Simulation summary

crystal & space group & system & method & remark & result & measured \\
\hline
InZr$_4$Sc(010) surface & #65 & 7.1 Å slab & DFT-r2SCAN & - & density of states within about 0.2 eV of the Fermi level 1.817 states/eV per atom & - \\
CdO & Fm-3m & Br substituting for O, 1 in 16 & DFT-PBEsol & - & density of states within about 0.4 eV of the Fermi level 0.039 states/eV per atom & - \\
RuNbZrC & #187 & Ti$_\text{Nb}$, 1-in-8 replacement & DFT-PBEsol & - & substitution energy -0.4 eV & - \\
MoCo3 & Pmmn & - & DFT-HSE06 & - & density of states within about 0.2 eV of the Fermi level 0.502 states/eV per atom; spin polarisation near the Fermi level -30.73 %; largest spin moment on one atom 1.844 μB & - \\
MgZr3Pt2PdAl2 & Amm2 & - & DFT-PBEsol & - & volume 18 Å³/atom & - \\
Cr$_3$Ti$_3$HfN$_7$ & #107 & O$_\text{N}$ (site 6 of 7), doped with 14.3% oxygen & DFT-HSE06 & not the ground state & net spin moment of the cell 9.046 μB; largest spin moment on one atom 3.158 μB & - \\
ZnHg$_5$SeTe$_5$ & #1 & As$_\text{Te}$ (site 4 of 5), 1-in-15 replacement & DFT-r2SCAN & - & lattice constant a 4.498 Å; lattice constant b 9.037 Å; lattice constant c 10.18 Å; mean distance from the doped site to its 4 nearest neighbours 2.526 Å; change in volume per atom -1.522 % & - \\
Ru$_5$V$_7$(010) surface & #65 & 12.6 Å slab & DFT-PBEsol & - & work function 4.8 eV & - \\
HoAu2 & I4/mmm & - & HISS & - & largest spin moment on one atom 4.032 μB & ordered moment = 6.4 μB (for Ho, neutron powder diffraction) \\
CoRh$_5$Mo$_2$ & #38 & - & WC & - & density of states within about 0.4 eV of the Fermi level 0.841 states/eV per atom; spin polarisation near the Fermi level 0.10 %; largest spin moment on one atom 0.915 μB & - \\
AlPS$_3$Se & #1 & Co$_\text{Al}$, 1-in-6 replacement & DFT-r2SCAN & - & net spin moment of the cell 4 μB; largest spin moment on one atom 2.461 μB & - \\
Zn2HfO4 & C2/m & - & MACE-MPA-0 (machine-learned potential) & - & volume 13 Å³/atom & - \\
SnCu$_2$Au$_2$(100) surface & #127 & 10.4 Å slab & DFT-PBEsol & - & work function 4.6 eV & - \\
Sc2TiSnN & P4/mmm & La substituting for Sc, 1 in 12 & N12 & doubtful: it includes the strain energy of another functional's geometry & substitution energy 1.4 eV & - \\
Cr$_2$MnO$_8$ & - & ultrathin sheet & DFT-r2SCAN & - & ionization potential 9.0 eV & - \\
(11-20)-oriented VMoCr2N4 surface & P-6m2 & 5.5 Å thick film & MACE-MPA-0 (machine-learned potential) & - & surface energy 1.9 J/m2 & - \\
ThPo$_2$Br$_2$(001) surface & #12 & 6.7 Å slab & DFT-PBEsol & - & ionization potential 5.1 eV & - \\
Cu$_3$SrGe$_2$(100) surface & #12 & 7.1 Å slab & BEEF-vdW & doubtful & density of states within about 0.2 eV of the Fermi level 0.504 states/eV per atom & - \\
Cd$_3$PbS$_4$ & #6 & As$_\text{S}$ (next to 3 Cd), 1-in-16 replacement & DFT (LDA) & doubtful & net spin moment of the cell 0.000 μB; largest spin moment on one atom 0.000 μB & - \\
BiIn$_2$NaI$_6$ & #146 & - & MACE-MPA-0 (machine-learned potential) & - & bulk modulus 11 GPa & - \\
ZnCs3H5 & I4/mcm & Hg_{Zn}, 1 out of 4 & DFT-r2SCAN & - & substitution energy 0.9 eV & - \\
NpSe$_3$ & #11 & ultrathin sheet, thickness of 2 layers & r2SCAN+D3(BJ) & doubtful & work function 5.3 eV & - \\
La$_3$SiC$_2$O$_9$F$_3$ & #38 & - & DFT-PBEsol & - & computed band gap 4.5 eV & - \\
GeSb$_2$Te$_4$ (GST124) & #160 & Ti$_\text{Ge}$, 1-in-7 replacement & DFT-HSE06 & doubtful: it includes the strain energy of another functional's geometry & substitution energy -0.9 eV & - \\